According to r²SCAN, stishovite (SiO2) (space group P42/mnm) has a theoretical VBM–CBM gap of 6.48 eV. As measured, it has an optical gap of 8.75 eV (single crystal, 290 K, optical absorption threshold).

At the GGA-PBEsol level, calcium pyrovanadate (Ca2V2O7) (space group P-1) (-1% biaxial strain in the (001) plane) shows a theoretical minimum direct band gap of 2.968 eV. In the lab, unstrained Ca2V2O7 (P-1) shows a band gap of 2.67 eV (powder, UV-visible absorption edge).

According to r²SCAN, IrZn3 (space group I4/mmm) (on the lattice of Zn3Al) has a lowest optical phonon frequency at Γ (imaginary shown as negative) of 80.29 cm⁻¹, a 300 K lattice-scattering resistivity in the basal plane of 26.95 micro-ohm cm, a c-axis electron-phonon resistivity at 300 K of 20.21 micro-ohm cm, a λep of 0.738 and an electron MFP at 300 K of 4.862 nm.

According to HSE, Nb4Ta3Zr (space group P4/mmm) has a D(E) averaged from about 0.2 eV below to about 0.2 eV above EF of 1.282 states/eV per atom.

At the GGA-PBEsol level, WTlLu5O12 (space group P1) shows a θD from the mean sound velocity of 367.9 K.

According to r²SCAN, CMo2 (space group P-3m1) has a mass per unit volume of 9.037 g/cm^3, a mean nearest-neighbor separation of 2.111 Å, a length of lattice vector a of 3.052 Å, a c of 4.644 Å and a mean Mo-site bond distance (CN = 3) of 2.111 Å. As measured, CMo2 (P-3m1) has a density of 9.06 g/cm³ (Mo2C type, hexagonal, x-ray) and a = 3.002, c = 4.729 Å (Mo2C type, pseudohexagonal).

According to GGA-PBEsol, ScZr3Al2 (space group P-4m2) (on the lattice of ScZr3Sn2) has a c-axis resistivity–mean free path product of 29.08 10⁻¹⁶ Ω m².

According to r²SCAN+SOC, MoWTaC3 (space group R3) has a volume of 10.7 Å3/atom.